First-principles data

compound & symmetry & system & functional & remark & result & measured \\
\hline
PbSi4C4Sn & #8 & - & DFT (LDA) & - & electronic density of states near the Fermi level (within about 0.2 eV) 0.145 states/eV per atom & - \\
Sn2ZnMgO6 & #146 & - & DFT (LDA) & - & reciprocal of the direction-averaged inverse hole effective mass 1.961 mₑ & - \\
Cs2H2Te & #15 & - & DD-r2SCANH & - & calculated minimum vertical band gap 4.831 eV & - \\
Al6Ba4O12Se & #217 & - & DFT-r2SCAN & - & mass density 3.751 g/cm3; mean distance to the closest neighbouring atom 1.984 Å; lattice parameter a 9.545 Å; average Se-site bond length (4 nearest neighbors) 3.262 Å & - \\
NiPt4Fe5 & #123 & uniaxial [001] strain of +1.5%, laterally clamped & DFT-HSE06 & - & net magnetization 1.92 μB/atom & - \\
TaNb2MoS8 & Pmm2 & at 1 GPa & rev-vdW-DF2 & - & electronic density of states near the Fermi level (within about 0.4 eV) 0.591 states/eV per atom & - \\
InPt5Ge & #123 & -0.75% (001) biaxial strain & r2SCAN+SOC & - & electronic density of states near the Fermi level (within about 0.2 eV) 0.426 states/eV per atom & - \\
Sr3FeBi2O9 & P-3m1 & - & DFT-HSE06 & - & net magnetization 0.31 μB/atom & - \\
Hf4N3 & C2/m & -3% biaxial strain in the (001) plane & PET-OMAD-S (machine-learned potential) & - & E_strained − E_unstrained 29.32 meV per atom; average in-plane stress (tensile positive) -12.84 GPa & - \\
In2BiYO6 & #187 & - & LAK & doubtful: it includes the strain energy of another functional's geometry & E_form -2.29 eV per atom & - \\
YCaSe2 & #194 & - & SevenNet-l3i5 (machine-learned potential) & - & E_form -1.83 eV per atom & - \\
GeSiC & #46 & at 4.5 GPa & BEEF-vdW & - & calculated energy band gap 0.00 eV & - \\
Mn2Ir7 & #162 & - & DFT-HSE06 & not the ground state & electronic density of states near the Fermi level (within about 0.2 eV) 0.501 states/eV per atom; DOS spin polarization near E_F 44.73 %; largest atomic spin magnetic moment 4.159 μB & - \\
C18H14O2S2 & #2 & - & HISS & - & calculated energy band gap 1.49 eV & - \\
Ni3C & P6322 & +0.75% biaxial strain in the (10-10) plane & DFT-r2SCAN & - & lattice parameter c 4.311 Å; mass density 8.121 g/cm3; mean distance to the closest neighbouring atom 1.872 Å; minimum first-shell coordination distance d_min of C 1.872 Å; distance from C to its farthest first-shell neighbor 1.879 Å; lattice strain perpendicular to the (10-10) planes -0.838 % & unstrained Ni3C (R-3c): density = 7.88 g/cm³ (X-ray) \\
sodium selenate & #63 & -1.5% [010] uniaxial strain & DFT-r2SCAN & - & reciprocal of the direction-averaged inverse hole effective mass 3.177 mₑ; E_strained − E_unstrained 0.761 meV per atom; uniaxial tensile stress (negative in compression) -0.995 GPa & - \\
Ga3AuSc3Ge2 & #189 & cell parameters taken from Sc3NiGa3Ge2 & SG4 & - & electronic density of states near the Fermi level (within about 0.2 eV) 0.530 states/eV per atom & - \\
cobalt monoxide & #186 & - & DFT-HSE06 & not the ground state & net magnetization 1.50 μB/atom & - \\
Fe4USi4 & #87 & - & DFT-PBEsol & not the ground state; doubtful & electronic density of states near the Fermi level (within about 0.2 eV) 1.188 states/eV per atom; largest atomic spin magnetic moment 1.544 μB & - \\
W5Ta4 & #164 & - & MS-B86bl & - & electronic density of states near the Fermi level (within about 0.2 eV) 0.610 states/eV per atom & - \\
Ga2BPAs2 & #44 & +3% (001) biaxial strain & DFT-r2SCAN & - & cell volume per atom 19.3 Å³/atom & - \\
VSn4Te10 & P-3m1 & -3% uniaxial strain along [11-20] & HSE06+D3(BJ) & - & cell volume per atom 28.1 Å³/atom & - \\
chalcopyrite silver indium diselenide & - & - & DFT-PBEsol & - & cell volume per atom 27.3 Å³/atom & volume = 27.27 Å³/atom (diffraction) \\
Co5Ir & #189 & - & DFT-PBEsol & - & lattice parameter a 4.343 Å; lattice parameter c 4.053 Å; mass density 12.21 g/cm3; mean distance to the closest neighbouring atom 2.483 Å; minimum first-shell coordination distance d_min of Co 2.476 Å; distance from Co to its farthest first-shell neighbor 2.571 Å & - \\